At the PBE0@PBE level, BaAg2SnS4 in No. 23 (biaxial ε_∥ = -0.5%, (001) plane) shows a theoretical energy band gap of 2.08 eV. Experiment gives unstrained BaAg2SnS4 (I222) a band gap of 1.77 eV (powder, UV-Vis-NIR diffuse reflectance).
According to PBEsol, In2GaAs3 in No. 119 (lattice fixed to that of In2GaSb3) has a lowest zone-centre optic mode frequency (negative when imaginary) of 50.03 cm⁻¹.
At the LDA level, Mn3Co in No. 65 shows a formation enthalpy of 0.14 eV/atom.
At the PET-OMat-S (machine-learned potential) level, LiAuSb in No. 129 shows an energy relative to the F-43m ordering of 104.4 meV atom⁻¹.
According to PBEsol, thortveitite-type scandium pyrosilicate (biaxially strained by -3% in the (001) plane, cell otherwise fixed) has a nearest-neighbor distance averaged over all atoms of 1.692 Å, a shortest bond length from Sc to its first coordination sphere of 2.023 Å and a maximum first-shell bond length around scandium of 2.119 Å.
According to MACE-MPA-0 (machine-learned potential), SrPbSe2 in No. 166 has a second-order elastic constant C44 of 32.92 GPa, a ν_H of 0.249, a polycrystalline longitudinal sound velocity of 3.470 km/s, an aggregate shear-wave velocity V_S of 2.006 km/s and a Debye temperature from elastic constants of 211.1 K.
At the optB88-vdW level, HfTiCl8 in P2 shows a theoretical minimum direct band gap of 2.315 eV.
At the PBE level, Fe2PtNi5 in No. 47 (biaxial ε_∥ = -3%, (001) plane) shows a magnetic moment of 1.17 μB per atom.